With DFT-LDA, we obtain for the (101) surface of MoN (molybdenum nitride) in I4/mmm (d_slab = 5.5 Å) a DOS near E_F (about ±0.2 eV) of 0.812 states/eV per atom.

With DFT (PBEsol), we obtain for pyrite-type CuTe2 a DOS near E_F (about ±0.4 eV) of 0.613 states/eV per atom.

Calculations on LiCuO2 (lithium copper oxide) in C2/m with SevenNet-0 (machine-learned potential) yield a cell volume per atom of 10 Å³ per atom.

With HSEsol, we obtain for a neutral As vacancy in Ga2AlP2As in P3m1 (24-atom cell) a theoretical widest gap in the density of states around E_F of 0.815 eV and a theoretical E_LUMO − E_HOMO of 0.000 eV.

With revPBE, we obtain for a two-dimensional crystal of GeSe an ionization potential (IP) of 4.1 eV.

Calculations on a Cd2SSe(110) slab in P4/mmm (d_slab = 8.3 Å) with DFT (PBEsol) yield an average nearest-neighbor distance ⟨d_NN⟩ of 2.696 Å, a separation of the film's two opposite outermost atomic planes of 5.800 Å and a shortest nearest-neighbor distance of 2.592 Å.

Calculations on a monoclinic KO3Cl(010) slab (d_slab = 11.2 Å) with r2SCAN meta-GGA yield an ionization potential (IP) of 7.0 eV.

With DFT (PBE), we obtain for the (010) surface of CoAuSi2 in Pmn21 (11.0 Å film) a surface formation energy of 1.2 J/m2.

With DFT (PBEsol), we obtain for Zr2CN in R-3m a DOS near E_F (about ±0.2 eV) of 0.268 states/eV per atom.

Calculations on a Ga-on-Si substitution in beta-Si3N4 (16.7% Ga-doped) with DFT (PBEsol) (remark: doubtful) yield a net magnetic moment of the simulation cell (spin only) of 0.187 μB and a maximum site-projected spin moment of 0.052 μB.

With PBE+D3(BJ), we obtain for the (11-20) surface of InGaAlAs3 in P3m1 (4.1 Å film) (remark: doubtful: it includes the strain energy of another functional's geometry) a surface formation energy of 0.6 J/m2.

Calculations on the (110) surface of BaCaSi4 (barium calcium silicide) in C2221 (d_slab = 6.5 Å) with DFT (PBEsol) yield an average nearest-neighbor distance ⟨d_NN⟩ of 2.604 Å, a separation of the film's two opposite outermost atomic planes of 5.154 Å and a shortest nearest-neighbor distance of 2.365 Å.

With DFT (PBEsol), we obtain for ZnMgGe2O6 in Cm (remark: doubtful: the cell and its end members may not have kept one structure) an energy relative to the composition-weighted average of MgGeO3 and ZnGeO3 in their Cm forms of 8.688 meV/atom.

Calculations on a ZrSiS(100) slab in P4/nmm (d_slab = 5.3 Å) with DFT (PBE) (remark: doubtful: it includes the strain energy of another functional's geometry) yield a surface formation energy of 1.8 J/m2.

With PBE+D3(BJ), we obtain for a sheet of As2Se3 in P21/c (1 layer) a formation energy per atom of 0.0 eV per atom.

Calculations on GaAlB3N2P3 in Cm with DFT-LDA (remark: doubtful: the cell and its end members may not have kept one structure) yield an energy relative to the composition-weighted average of Al2B3N2P3 and Ga2B3N2P3 in their Cm forms of 36.50 meV/atom.

Calculations on Re2YSiB in Cmcm with DFT (PBE) yield a cell volume per atom of 16 Å³ per atom.

Calculations on P substituting for N in Ti2CN in I41/amd (1 in 8) with LAK yield a DOS near E_F (about ±0.4 eV) of 0.292 states/eV per atom.

With DFT (PBEsol), we obtain for the (11-20) surface of CdMgTe2 (cadmium magnesium telluride) in P3m1 (d_slab = 11.4 Å) a surface formation energy of 0.3 J/m2.

Calculations on a two-dimensional crystal of romarchite (SnO) (4-layer-thick film) with PBE+D3(BJ) yield an EA of 3.9 eV. Experiment gives SnO (P4/nmm) an electron affinity of 3.8 eV (printed film about 4 nm thick, UPS).

Calculations on the (110) surface of chalcopyrite ZnGeP2 in I-42d (5.8 Å film) with HSE03 yield an ionization potential (IP) of 5.8 eV.

With DFT (PBE), we obtain for a Ge-on-Sb substitution (next to 3 Al and 1 In) in InAlSb2 (indium aluminum antimonide) in R3m (1/14 substitution) an a of 4.504 Å, a unit cell dimension c of 22.25 Å, a ⟨d⟩ from the doped site to its 4 NNs of 2.566 Å and a change in cell volume per atom of -1.744 %.

With DFT-LDA, we obtain for a Co2GeSi(001) slab in P21 (d_slab = 4.5 Å) a work function of 4.9 eV.

With PET-MAD-S 1.6 (machine-learned potential), we obtain for HfMgB4 (hafnium magnesium boride) in Immm a modulus of rigidity (Hill average) of 142.0 GPa, a VRH Young's modulus of 329.6 GPa, an ω_max(Γ) of the simulation cell of 688.8 cm^-1, an energy relative to the composition-weighted average of MgB2 and HfB2 in their P6/mmm forms of 8.506 meV/atom, a Poisson's ratio ν_H in the Hill approximation of 0.161 and a longitudinal acoustic velocity (polycrystalline average) of 7.088 km s⁻¹.

With PBE+D3(BJ), we obtain for a Cl-on-Te substitution in TiWS2Te2 in P-6m2 (12.5% Cl-doped) a DOS near E_F (about ±0.4 eV) of 0.468 states/eV per atom, a spin polarization near E_F of 2.98 %, a net magnetic moment of the simulation cell (spin only) of 1.01 μB and a maximum site-projected spin moment of 0.162 μB.

Calculations on intermetallic TiCuAl in P3m1 with DFT (PBE) yield a formation energy per atom of -0.1 eV per atom.

With DFT (PBEsol), we obtain for the (110) surface of roquesite (InCuS2) (d_slab = 9.9 Å) (remark: doubtful: it includes the strain energy of another functional's geometry) a surface formation energy of 0.6 J/m2.

With HSE06@PBE, we obtain for a sheet of WS2 in P63/mmc (3 layers) a theoretical minimum direct band gap of 2.388 eV. When WS2 (P63/mmc) is measured, the smallest direct gap is 1.97 eV (roughly, as the A exciton's energy, at an unstated temperature, by spectroscopic ellipsometry, on exfoliated multilayer flakes).

With HSE06@PBE, we obtain for the (010) surface of Ba3P4 (barium phosphide) in Fdd2 (d_slab = 18.3 Å) an EA of 2.1 eV.

Calculations on an intermetallic Mg2ZnPd(110) slab in Fm-3m (d_slab = 9.1 Å) with rev-vdW-DF2 yield a DOS near E_F (about ±0.2 eV) of 0.502 states/eV per atom.

Calculations on a neutral P vacancy in VMgPBr in P4/mmm (periodic cell with 32 atoms) with PW91 (remark: doubtful) yield a DOS near E_F (about ±0.4 eV) of 0.601 states/eV per atom.

With PBE+D3(BJ), we obtain for the (100) surface of monoclinic InGaO3 in C2/m (6.4 Å film) a theoretical E_g of 2.0 eV. When bulk InGaO3 (β-Ga2O3 type, C2/m) is measured, the band gap is 3.3 eV (approximate).